Simulation summary

Formula	Symmetry	Case	Method	Remark	Result	experiment
Cd3Hg2S2Se3	R3m	-	HSE06	-	theoretical maximum gap around the Fermi energy 0.767 eV; theoretical E_LUMO − E_HOMO 0.767 eV	-
Tl2ZrBr6	R-3	-	HSE06	-	theoretical maximum gap around the Fermi energy 3.560 eV; theoretical E_LUMO − E_HOMO 3.560 eV	-
CaAg2SnS4	I-42m	neutral S-on-Sn antisite, 32-atom cell	DD-RSH-CAM	-	theoretical maximum gap around the Fermi energy 1.672 eV; theoretical E_LUMO − E_HOMO 1.672 eV	-
CuGa5Te8	C2	selenium-for-tellurium substitution (site 1 of 4), substitution level 1/24	r2SCAN	-	theoretical maximum gap around the Fermi energy 0.294 eV; theoretical E_LUMO − E_HOMO 0.294 eV	-
IrPTe	Pca21	arsenic-for-phosphorus substitution, substitution level 1/8	r2SCAN+D3(BJ)	-	theoretical maximum gap around the Fermi energy 0.902 eV; theoretical E_LUMO − E_HOMO 0.902 eV	-
B3 BeSe	-	-	GW (G0W0 from r2SCAN)	-	theoretical maximum gap around the Fermi energy 3.816 eV; theoretical E_LUMO − E_HOMO 3.816 eV	band gap 4.3 eV (adamantine, 300 K)
Mg2CdHgSe4	I-42m	gold-for-mercury substitution, substitution level 1/4	r2SCAN0	-	theoretical maximum gap around the Fermi energy 1.397 eV; theoretical E_LUMO − E_HOMO 0.000 eV; maximum site-projected spin moment 0.231 Bohr magnetons	-
CuPN2	I-42d	-	B3LYP	-	theoretical maximum gap around the Fermi energy 3.874 eV; theoretical E_LUMO − E_HOMO 3.874 eV	-
kesterite Cu2ZnGeS4	-	ruthenium-for-zinc substitution, substitution level 1/4	r2SCAN	-	theoretical maximum gap around the Fermi energy 0.272 eV; theoretical E_LUMO − E_HOMO 0.000 eV	undoped Cu2ZnGeS4 (I-4): band gap 2.07 eV (300 K, optical transmission)
Sc2InAlN4	P4/mmm	neutral indium monovacancy, supercell of 32 atoms	HISS	doubtful: the moment doesn't fit the electron count, so bands are partly filled on this k-mesh	theoretical maximum gap around the Fermi energy 1.392 eV; theoretical E_LUMO − E_HOMO 0.000 eV; net μ_spin per cell 0.750 Bohr magnetons; maximum site-projected spin moment 0.174 Bohr magnetons	-
Hf3TiSe8	P-3m1	Br substituting for Se (site 3 of 4), 1 in 24	rev-vdW-DF2	-	theoretical maximum gap around the Fermi energy 0.251 eV; theoretical E_LUMO − E_HOMO 0.000 eV	-
SnGeO4	Cmmm	Ga substituting for Ge, 1 in 8	SG4	-	theoretical maximum gap around the Fermi energy 1.091 eV; theoretical E_LUMO − E_HOMO 0.000 eV	-